First-principles data

PET-OMat-S (machine-learned potential) run on cadmium tin selenide (Cd3SnSe4) [Cmmm] finished: energy of formation = -0.47 eV per atom
MACE-MPA-0 (machine-learned potential) run on zirconium telluride (ZrTe) [Fm-3m] finished: volume = 25.7 Å³ per atom [observed: ZrTe (P-6m2): volume 23.68 Å³/atom (diffraction)]
DFT (PBE) run on beryllium cobalt oxide (Be3CoO4) [I-42m] finished: energy of formation = -2.11 eV per atom
DFT (PBE) run on hcp Fe finished: volume = 10.2 Å³ per atom [observed: Fe (Im-3m): volume 11.84 Å³/atom (diffraction)]